revPBE gives Ta2NbWC4 (R3m) (remark: doubtful: it includes the strain energy of another functional's geometry) a formation energy of -0.44 eV per atom.
LDA predicts that Fe3Li (Pm-3m) has a formation energy of 0.23 eV per atom.
rVV10 gives AlBN2 (Amm2) a formation energy of -0.88 eV per atom.
vdW-DF-C09 gives tetragonal Mg$_2$SnSiN$_4$ (I-4) (remark: doubtful: it includes the strain energy of another functional's geometry) a formation energy of -1.01 eV per atom.
r²SCAN+rVV10 predicts that WZrS2Te2 (P-6m2) has a formation energy of -0.72 eV per atom.
PET-OMat-S (machine-learned potential) predicts that rhombohedral GaInNSb (R3m) (remark: doubtful: it includes the strain energy of another functional's geometry) has a formation energy of -0.03 eV per atom.
PBE predicts that tetragonal Hf$_2$NbTiO$_8$ (P-42m) (remark: doubtful: the run may have ended in a false, metastable or unconverged electronic or spin state) has a formation energy of -3.08 eV per atom.
revPBE predicts that monoclinic Au$_3$Al$_2$GaTe$_6$ (Cm) has a formation energy of -0.16 eV per atom.
LDA gives monoclinic V$_5$P$_4$Br$_4$ (Cm) a formation energy of -0.66 eV per atom.
PBE+D3(BJ) gives monoclinic Ge$_3$Si$_3$N$_8$ (C2) (remark: doubtful: it includes the strain energy of another functional's geometry) a formation energy of -0.61 eV per atom.
rSCAN gives tetragonal niobium digermanide (I4/mmm) (remark: doubtful: it includes the strain energy of another functional's geometry) a formation energy of -0.25 eV per atom. When NbGe2 (P6222) is measured, the formation enthalpy is -20.8 kcal/mol (298 K).
PET-OMat-S (machine-learned potential) predicts that ErHf2Zr (Pmm2) has a formation energy of 0.06 eV per atom.
PBEsol predicts that monoclinic Ta$_3$NbO$_{10}$ (Cm) has a formation energy of -2.86 eV per atom.
PBE gives tetragonal perovskite LaLiTi$_2$O$_6$ a formation energy of -3.03 eV per atom.
revTPSS predicts that hexagonal TiCo (P-6m2) (remark: doubtful: it includes the strain energy of another functional's geometry) has a formation energy of 0.03 eV per atom. Measurements on TiCo (Pm-3m) find a formation enthalpy of -82.6 kJ/mol (298 K, direct synthesis calorimetry).
PET-OMat-S (machine-learned potential) predicts that orthorhombic In$_2$Al$_2$P$_3$Sb (Amm2) has a formation energy of -0.29 eV per atom.
MACE-MPA-0 (machine-learned potential) gives orthorhombic MoSi (Cmmm) a formation energy of -0.07 eV per atom.
PBEsol gives tetragonal HfZrVGeO$_8$ (I-4) a formation energy of -2.85 eV per atom.
PBEsol gives trigonal Cd$_2$Hg$_2$S$_3$Se (P3m1) a formation energy of -0.39 eV per atom.
PBE predicts that Pt4GeSi3 (Pm) (remark: doubtful: it includes the strain energy of another functional's geometry) has a formation energy of -0.60 eV per atom.
r²SCAN predicts that monoclinic Ga$_4$GeTe$_8$ (C2/m) (remark: doubtful: it includes the strain energy of another functional's geometry) has a formation energy of -0.16 eV per atom.
rVV10 predicts that trigonal Pt$_3$S$_4$Se$_2$ (P-3m1) has a formation energy of -0.42 eV per atom.
PBE predicts that tetragonal WTeO$_6$ (P4mm) (remark: doubtful) has a formation energy of -1.39 eV per atom.
PBE+D4 gives rhombohedral Au$_2$Br$_3$ (R-3c) (remark: doubtful: it includes the strain energy of another functional's geometry) a formation energy of -0.09 eV per atom.